| compound | symmetry | case | observed | functional | remark | result |
|---|---|---|---|---|---|---|
| KMgZn3Bi3 | R3m | - | - | PBEsol | - | volume 29 Å³ per atom |
| cubic Pd3In | Pm-3m, #221 | tantalum atom occupying an indium lattice site (TaIn), on 1 of 8 sublattice sites | - | PBEsol | - | unit-cell parameter a 3.961 Å; mean dopant–neighbour distance over the 12 closest atoms 2.750 Å; ΔV_atom/V_atom -0.656 % |
| pentavanadium octasulfide (V<sub>5</sub>S<sub>8</sub>) | C2/m | Re-for-S substitution (site 1 of 3), 1 in 16 | - | PBEsol | doubtful: the moment doesn't fit the electron count, so bands are partly filled on this k-mesh | DOS near E_F (about ±0.4 eV) 0.677 states/eV per atom; spin polarisation of the electronic states near the Fermi level 8.58 %; net magnetic moment of the simulation cell (spin only) 1.717 μB; largest atomic spin magnetic moment 1.314 μB |
| NaAgF2 | P63/mmc | neutral Na-on-Ag antisite, 32-atom cell, from the pure elements | - | SevenNet-0 (machine-learned potential) | - | formation energy E_f -3.3 eV |
| orthorhombic TiVO4 (110) surface | Pmma, #51 | film thickness 7.9 Å | - | WC | - | electron work function 4.8 eV |
| trigonal HfSeTe | P-3m1, #164 | two-dimensional structure, 3-layer stack | - | rev-vdW-DF2 | - | energy of cleavage 0.3 J/m2 |
| HfPd3Al2 | P-3m1 | (10-10) surface, 7.7 Å film | - | PBEsol | - | surface energy σ 1.8 J/m2 |
| YIn6 | - | (100) film, about 10 Å thick, with Ga for the outermost In | - | r2SCAN | - | electron work function 4.1 eV |
| orthorhombic SnSi4C3Ge2 | Imm2, #44 | two-dimensional structure, 1-layer-thick film | - | rev-vdW-DF2 | doubtful: differences from other cells or methods may come from unequal k-meshes, smearings or other settings | DOS near E_F (about ±0.2 eV) 0.179 states/eV per atom |
| rhombohedral In3Se2S2 | R3m, #160 | neutral sulfur vacancy (VS) (site 1 of 2), 28 atoms per supercell, pure elements as reference | - | r2SCAN+rVV10 | - | formation energy E_f 1.6 eV |
| tetragonal Sc2HfIn | P4/mmm, #123 | - | - | PET-OMat-S (machine-learned potential) | - | formation energy -0.2 eV/atom |
| trigonal ZrTi2Pt9 | P-3m1, #164 | - | - | EAM (force field) | - | S-wave velocity of the polycrystalline material 1.343 km s⁻¹; θ_D^el 179.9 K |
| monoclinic Ta5W5Mo2 | C2/m, #12 | neutral tantalum vacancy (VTa) (next to 2 Mo, 6 Ta and 6 W), periodic cell with 36 atoms | - | r2SCAN | - | DOS near E_F (about ±0.4 eV) 0.620 states/eV per atom |
| tetragonal VMoO5 | P4/n, #85 | antimony atom occupying a vanadium lattice site (Sb_{V}), on 1 of 4 sublattice sites | undoped VMoO5 (P4/n): band gap 1.6 eV (photoacoustic spectroscopy) | r2SCAN | - | calculated width of the largest electronic gap close to E_F 0.898 eV; calculated occupied-unoccupied gap 0.000 eV |
| orthorhombic Mg5Sn2 (110) surface | Ibam, #72 | film thickness 13.1 Å | - | BLYP | - | DOS near E_F (about ±0.2 eV) 0.335 states/eV per atom |
| trigonal Al6P3AsSb2 | P3m1, #156 | - | - | HSE06 | - | unit-cell parameter a 4.042 Å; c-axis length 20.02 Å |